## CuIrS2 in P2/m, (100) surface, 17.7 Å film
HSE06 results
calculated smallest direct gap: 1.525 eV

## Al2BAs3 in Imm2
HISS+SOC results
calculated smallest direct gap: 2.096 eV

## CdGa2HfO6(10-10) in No. 164, 11.9 Å film
PBEsol results
calculated smallest direct gap: 1.220 eV

## ordered In0.2Ga0.8P in No. 119
OFR2 results
calculated smallest direct gap: 1.452 eV

## ZrTaN3 in No. 62
HSE06 results
calculated smallest direct gap: 0.469 eV

## AgCl in P42/mnm, (110) surface, 7.5 Å film
HSE06 results
remark: doubtful: the cells may differ in a second way, such as a distortion that only some of them made, so their differences needn't come from the stated change
calculated smallest direct gap: 3.343 eV
measured: bulk AgCl (Fm-3m): smallest direct gap = 5.15 eV

## NaCaClBr2 in Cmcm, (100) surface, 6.2 Å film
HSEsol results
calculated smallest direct gap: 4.785 eV

## PdSe6I2 in No. 2
HSE03 results
calculated smallest direct gap: 1.432 eV

## InGa2AlO6(11-20) in No. 148, 7.8 Å film
HSE06 results
calculated smallest direct gap: 3.800 eV

## SnPtO4 in No. 12, freestanding sheet, 1 layer
rVV10 results
calculated smallest direct gap: 1.986 eV

## ordered Cs0.4Li0.6I in No. 12
HSE06 results
calculated smallest direct gap: 4.855 eV

## SnGeTe2 in Cm, (010) surface, 8.6 Å film
HISS results
calculated smallest direct gap: 1.013 eV

## Na5BrI4 in I4/mmm, (001) surface, 15.8 Å film
HSE06 results
calculated smallest direct gap: 4.753 eV

## Li4SrBi2(11-20) in No. 166, 11.9 Å film
HSE12+SOC results
calculated smallest direct gap: 0.793 eV

## lithium orthoniobate(100) in No. 139, 6.1 Å film
HSE06 results
calculated smallest direct gap: 3.377 eV

## MgHfO3 in R-3, (10-11) surface, 17.5 Å film
HSEsol results
calculated smallest direct gap: 5.451 eV

## BiNO4 in Aem2
HISS+SOC results
calculated smallest direct gap: 4.507 eV

## ordered InCl0.6I0.4(010) in No. 12, 7.2 Å film
HSE06 results
remark: doubtful: the cell's symmetry or starting geometry may have kept it from a lower structure
calculated smallest direct gap: 1.928 eV

## Ga2Si2O7(010) in No. 14, 14.1 Å film
HSE06 results
calculated smallest direct gap: 4.752 eV

## Cs2AuH5(100) in No. 107, 15.5 Å film
HSEsol results
calculated smallest direct gap: 2.241 eV

## Ruddlesden-Popper Ba2SnO4 in I4/mmm
r2SCAN results
calculated smallest direct gap: 3.763 eV

## ordered Sc0.5In0.5N in No. 156
HSE06 results
calculated smallest direct gap: 2.182 eV

## Pb5S2I6 in No. 12, freestanding sheet, 1 layer
HSE06 results
calculated smallest direct gap: 3.073 eV
hole mass (harmonic mean over directions): 1.661 m_e
measured: bulk Pb5S2I6 (C2/m): band gap = 1.73 eV (diffuse reflectance)

## tin monoxide in No. 29
HSE06 results
calculated smallest direct gap: 2.793 eV
hole mass (harmonic mean over directions): 0.747 m_e
measured: SnO (P4/nmm): smallest direct gap = 2.27 eV

## Hg2SiTe4(101) in No. 121, 5.6 Å film
HISS results
calculated smallest direct gap: 2.584 eV

## Rb2TeO2F4(110) in No. 12, 5.2 Å film
HISS results
calculated smallest direct gap: 6.266 eV

## MgCdSSe(100) in No. 31, 8.3 Å film
HSEsol results
calculated smallest direct gap: 3.193 eV

## Sn2O3 in C2/m, sheet, 1 layer
r2SCAN+D3(BJ)-ATM results
calculated smallest direct gap: 2.442 eV

## CdZn4S3Se2 in No. 119
PBEsol results
calculated smallest direct gap: 1.288 eV

## BaCu2Se2 in Pnma, (001) surface, 5.3 Å film
PBEsol results
calculated smallest direct gap: 0.505 eV
measured: bulk BaCu2Se2 (Pnma): band gap = 1.63 eV (diffuse reflectance)

## SrLa2SnO6(001) in No. 14, 9.0 Å film
N12-SX results
calculated smallest direct gap: 3.538 eV

## SnSe5 in No. 12, freestanding sheet, 1 layer
HSE06+D3 results
calculated smallest direct gap: 1.637 eV